orthorhombic HfC$_2$ [Cmmm] was studied in r2SCAN meta-GGA, where its calculated E$_g$ equals 0.0 eV. Within r2SCAN-L, rhombohedral PtNi$_2$Ge$_4$(10$\bar{1}$1) surface [R$\bar{3}$m] (d$_{slab}$ = 9.8 Å) is found to have a calculated E$_g$ of 0.0 eV. Within HSE06 hybrid DFT, tetragonal HfNbAg [P4/nmm] is found to have a calculated E$_g$ of 0.0 eV. tetragonal Sc$_2$HfIr$_3$(101) surface [P4/mmm] (d$_{slab}$ = 11.9 Å) was studied in TM, where its calculated E$_g$ equals 0.0 eV. Within HSE06 hybrid DFT, tetragonal Rh$_3$NiGa$_2$(110) surface [P4/mmm] (d$_{slab}$ = 4.2 Å) is found to have a calculated E$_g$ of 0.0 eV. Within HISS, the (010) surface of Sc2S2Te [Immm] (12.6 Å film) is found to have a calculated E$_g$ of 2.3 eV. monoclinic K$_2$CdSbH(010) surface [P2$_1$/m] (d$_{slab}$ = 7.2 Å) was studied in HSE06 hybrid DFT, where its calculated E$_g$ equals 1.8 eV. The (100) surface of Y5SiSe5 [C2/m] (12.1 Å film) was studied in HSE12, where its calculated E$_g$ equals 0.0 eV. The (001) surface of MgAgF4 [P21/c] (10.8 Å film) was studied in TASK, where its calculated E$_g$ equals 0.0 eV. monoclinic GdP$_5$ [P2$_1$/m] was studied in PBEsol+SOC, where its calculated E$_g$ equals 0.0 eV. tetragonal CoPt$_2$(100) surface [I4/mmm] (d$_{slab}$ = 5.4 Å) was studied in GGA-PBEsol, where its calculated E$_g$ equals 0.0 eV. monoclinic Fe$_4$Pt$_2$Pd$_3$(100) surface [C2/m] (d$_{slab}$ = 16.0 Å) was studied in HSE06 hybrid DFT, where its calculated E$_g$ equals 0.0 eV. orthorhombic RuRh$_5$Al$_6$(001) surface [Immm] (d$_{slab}$ = 18.9 Å) was studied in HSE03, where its calculated E$_g$ equals 0.0 eV. Within mBEEF, orthorhombic Zr$_2$Pt$_3$Si$_4$ [Cmce] is found to have a calculated E$_g$ of 0.0 eV. In the lab, bulk WO2Cl2 (Cc) shows a band gap of 2.8 eV (UV-vis diffuse reflectance). Within HSE12s, a sheet of WO2Cl2 [Cc] (3 layers) is found to have a calculated E$_g$ of 3.3 eV. The (100) surface of CdZnO2 [Pna21] (8.8 Å film) was studied in HISS, where its calculated E$_g$ equals 2.6 eV.